{"formula": "ZnSnO3", "sg": "C2/m", "xc": "r²SCAN", "theoretical widest gap near the Fermi level [eV]": 2.087, "theoretical gap between filled and empty levels [eV]": 2.087, "expt.": "ZnSnO3 (R-3): band gap 3.7 eV (powder, optical absorption)"}
{"formula": "NbMo₂ intermetallic", "sg": "Fmmm", "xc": "PBEsol", "transverse speed of sound in a polycrystal [km/s]": 3.256, "elastic Debye temperature [K]": 431.3}
{"formula": "calcium iodide(001) surface", "sg": "Pnnm", "case": "13.7 Å thick film", "xc": "LDA", "remark": "doubtful: it includes the strain energy of another functional's geometry", "surface energy [J/m²]": 0.3}
{"formula": "In4AlP3SbAs", "sg": "Pm", "xc": "r²SCAN", "remark": "doubtful: it includes the strain energy of another functional's geometry", "energy of mixing from In4AlP3As2 and In4AlP3Sb2 in the R3m structure [meV/atom]": 3.740}